First-principles data

rutile tungsten(IV) oxide (P4_2/mnm, no. 136), (001) plane strained biaxially by -1.2% / DFT-LDA / V/N 11 Å3/atom [observed: unstrained WO2 (P21/c): volume = 11.09 Å³/atom (diffraction)]
SrMn2BiO6 (strontium manganese bismuth oxide) (I4mm, no. 107) / r²SCAN+rVV10 / magnetic moment per atom 0.7 μB per atom
Ga2NAs (Cm, no. 8), (001) plane strained biaxially by -1% / r²SCAN / V/N 16 Å3/atom
ordered InTe0.5S0.5 (Fmmm, no. 69), (010) plane strained biaxially by +2% / r²SCAN / E(ε) − E(0) 4.251 meV atom⁻¹ / mean biaxial stress (tension positive) 1.132 GPa
cubic potassium hexabromostannate(IV) / PBE0@PBE / calculated Eg 3.0 eV
ordered Sn0.25Si0.75O2 (P-4m2, no. 115) / LAK (remark: doubtful) / hole conductivity effective mass (directional harmonic mean) 2.322 m_0
Ag2Cu2Al (R3m), +3.6% uniaxial strain along [0001] / rSCAN (remark: doubtful: the k-mesh, or the interpolation on it, may be too coarse) / density of states within about 0.2 eV of the Fermi energy 0.276 states/eV per atom
Sr2NbSnO6 (strontium niobium tin oxide) (P4/mmm, no. 123) / DFT-LDA / density of states within about 0.2 eV of the Fermi energy 0.406 states/eV per atom
YPtSb (F-43m) / GW (G0W0 from PBE) / calculated Eg 0.7 eV [observed: band gap = 0.16 eV (high-temperature resistivity)]
In3AsSb2 (Imm2), +1.5% biaxial strain in the (001) plane / r²SCAN+D3(BJ)-ATM / E(ε) − E(0) 2.868 meV atom⁻¹ / mean biaxial stress (tension positive) 0.930 GPa
Sc3Mn3Sn2 intermetallic (P-6m2, no. 187) / MACE-MPA-0 (machine-learned potential) (remark: without LO-TO splitting) / highest Γ-point phonon frequency 197 cm⁻¹
NbW intermetallic (Pm-3m, no. 221) / SevenNet-0 (machine-learned potential) / ΔHf -0.1 eV/atom
rhombohedral Pb3P2O8, (11-20) plane strained biaxially by +1% / DFT-LDA (remark: doubtful) / hole conductivity effective mass (directional harmonic mean) 1.720 m_0
SrZrO3 (Pnma), +2.25% biaxial strain in the (001) plane, other dimensions held / GGA-PBEsol / mean biaxial stress (tension positive) 7.435 GPa
BNbC2 (P6_3mc, no. 186) / GGA-PBEsol / V/N 10 Å3/atom
CuAu-ordered Ga0.5Al0.5N / GGA-PBE / calculated Eg (direct) 2.645 eV
NbWS2Se2, sheet / r²SCAN / density of states within about 0.2 eV of the Fermi energy 0.385 states/eV per atom
Ta3VO10 (tantalum vanadium oxide) (Pm, no. 6) / DFT-LDA (remark: doubtful) / me* 2.57 m_0
W2SO9 (Cmmm, no. 65) / PET-OMat-S (machine-learned potential) (remark: without LO-TO splitting) / highest Γ-point phonon frequency 896 cm⁻¹
CSi7 (Amm2, no. 38), +0.5% axial strain in the [010] direction / PET-OMat-S (machine-learned potential) / E(ε) − E(0) 0.264 meV atom⁻¹ / uniaxial stress (tension positive) 0.965 GPa
ZnInAlO4 (zinc indium aluminum oxide) (Imma, no. 74), -4.5% axial strain in the [010] direction / GGA-PBEsol (remark: doubtful) / hole conductivity effective mass (directional harmonic mean) 1.731 m_0
MnP-type platinum monogermanide (Pnma, no. 62) / PET-OMat-S (machine-learned potential) / V/N 17 Å3/atom [observed: volume = 16.08 Å³/atom (diffraction)]
KLiNb2O6 (potassium lithium niobium oxide) (R3, no. 146) / MACE-MPA-0 (machine-learned potential) / bulk modulus 50 GPa
SnMg2SiN4 (C2, no. 5), under 4 GPa pressure / MACE-MPA-0+D3(BJ) (machine-learned potential) / V/N 12 Å3/atom